MACE-MPA-0 (machine-learned potential) run on Pt3In8Ga [Pm-3m] finished: min. optical phonon freq. at Γ (imag. as negative) = 57.53 cm^-1
r2SCAN run on Ba4Zn2In [R-3m], (11-20) surface, 8.6 Å film finished: N(E) within ~0.2 eV of EF = 0.859 states/eV per atom
HSE06 run on La2Pd3IrSn4 [C222] finished: N(E) within ~0.4 eV of EF = 0.458 states/eV per atom
LDA run on β-PtO2, (100) facet, 11.2 Å film finished: electron work function = 7.0 eV
r²SCAN+rVV10 run on Ir2Si [Pnma], silicon-site manganese, 1 in 8 finished: N(E) within ~0.4 eV of EF = 0.476 states/eV per atom, spin polarization around the Fermi energy = 12.02 %, net magnetic moment of the simulation cell (spin only) = 3.607 Bohr magnetons, largest single-site spin moment (m_max) = 3.426 Bohr magnetons
rVV10 run on NbW3S3Se5 [P3m1], neutral Nb-on-W antisite (site 3 of 3), 36-atom cell finished: N(E) within ~0.4 eV of EF = 0.378 states/eV per atom
HSE06 run on Li4SeO5 [C2/c] finished: volume per atom = 10 A^3/atom
HISS run on TaNb4C5 [R-3m], neutral niobium-site vacancy (site 1 of 2), 40-atom cell finished: N(E) within ~0.4 eV of EF = 0.246 states/eV per atom
HSE06 run on Sc2Ir [Fd-3m], scandium-site titanium (6-fold site), 1 in 16 finished: substitution energy E_sub = -0.4 eV
PBEsol+DMFT run on Mg2MnGaN4 [Pmn21] finished: long-time d-shell moment in the paramagnet (maximum over sites) = 1.903 Bohr magnetons, maximum instantaneous local moment of a d shell = 2.407 Bohr magnetons
r2SCAN run on V2AlC MAX phase [P63/mmc], neutral carbon-on-aluminum antisite, 32-atom cell finished: N(E) within ~0.4 eV of EF = 0.584 states/eV per atom
r²SCAN+SOC run on PtCuAl, (110) slab, about 8 Å thick, with Co for the outermost Cu (remark: doubtful) finished: electron work function = 4.5 eV
r²SCAN+rVV10 run on shcherbinaite (V2O5), oxygen-site selenium (1-fold site), 1 in 20 finished: calculated width of the largest electronic gap close to EF = 0.987 eV, calculated HOMO-LUMO energy gap ΔEHL = 0.987 eV; vs experiment: undoped V2O5 (orthorhombic, Pmmn): optical gap = 2.2 eV (single crystal, optical absorption edge)
r2SCAN run on MgCu2SiS4 [I-42m] finished: volume per atom = 19 A^3/atom; vs experiment: MgCu2SiS4 (Pmn21): volume = 18.83 Å³/atom (293 K, diffraction)
HSE06 run on Cr3N [P6322], (11-20) facet, 11.5 Å film finished: N(E) within ~0.2 eV of EF = 0.496 states/eV per atom
optB88-vdW run on Ba2IrCu [R3m], neutral Ir vacancy, 28-atom cell, from the pure elements (remark: doubtful: it includes the strain energy of another functional's geometry) finished: defect formation energy = 1.2 eV
HSE06 run on AlB2As2Sb [P3m1] finished: lattice parameter a = 6.393 Å, lattice parameter b = 3.691 Å, lattice parameter c = 9.216 Å, density ρ = 4.890 g/cm3, mean nearest-neighbour distance = 2.204 Å, mean nearest-neighbour distance of As = 2.153 Å
HSE06 run on MgRuNiAl [F-43m], (110) facet, 8.4 Å film (remark: doubtful) finished: N(E) within ~0.2 eV of EF = 0.451 states/eV per atom
HISS run on Cd3Zn2S5 [C2], (100) facet, 17.9 Å film finished: calculated minimum direct energy gap = 2.497 eV
r²SCAN+rVV10 run on CoS2O6F2 [P-3], 2D form, 1 layer finished: average electron effective mass = 7.05 m₀
PBEsol run on ScFeCo2Sb2 [Pmn21], (100) facet, 8.3 Å film finished: mean nearest-neighbour distance = 2.406 Å, vertical distance between the film's topmost and bottommost nuclei = 6.563 Å, closest atom–atom distance = 2.280 Å
r2SCAN run on Co2Zr3Si4 [C2/m], Hf substituting for Zr (13-fold site), 1 in 9 finished: N(E) within ~0.4 eV of EF = 0.561 states/eV per atom
PBEsol+SOC run on Ir2CoNi [I4/mmm] finished: N(E) within ~0.4 eV of EF = 1.424 states/eV per atom, largest single-site spin moment (m_max) = 0.670 Bohr magnetons, largest orbital moment magnitude on any atom = 0.052 Bohr magnetons
PBEsol run on Ti6RuFe, (100) film, about 11 Å thick ({110} on the underlying tetragonal axes), with Mn for the outermost Fe finished: N(E) within ~0.2 eV of EF = 1.175 states/eV per atom
r2SCAN run on Ti5C4N [R-3m], nitrogen-site phosphorus, 1 in 4 finished: N(E) within ~0.4 eV of EF = 0.212 states/eV per atom
PBEsol run on ScZrBi [I4/mmm], zirconium-site tantalum, 1 in 10 finished: substitution energy E_sub = 0.9 eV
PBEsol run on InTaO4 [C2/m] (remark: doubtful: two programs disagree under PBEsol) finished: 193 nm extinction coefficient = 1.350
HISS run on monoclinic Y2O3 [C2/m], (001) surface, 22.5 Å film (remark: doubtful: it includes the strain energy of another functional's geometry) finished: E_surf = 2.5 J m⁻²; vs experiment: Y2O3 (monoclinic, C2/m): mean surface energy = 2.78 J/m² (surface enthalpy)
TM run on NaBaBO3 [C2/m], oxygen-site hydrogen (site 1 of 2), 1 in 24 finished: net magnetic moment of the simulation cell (spin only) = 1 Bohr magnetons, largest single-site spin moment (m_max) = 0.132 Bohr magnetons
SevenNet-0 (machine-learned potential) run on ScHfZr6 [Amm2], hafnium-site vanadium, 1 in 4 finished: substitution energy E_sub = 0.9 eV
r2SCAN run on TiRuP [P-62m], (10-10) facet, 21.5 Å film finished: E_surf = 2.5 J m⁻²
r²SCAN+SOC run on HfTiMoSi6 [P2], titanium-site tantalum, 1 in 4 finished: N(E) within ~0.4 eV of EF = 0.264 states/eV per atom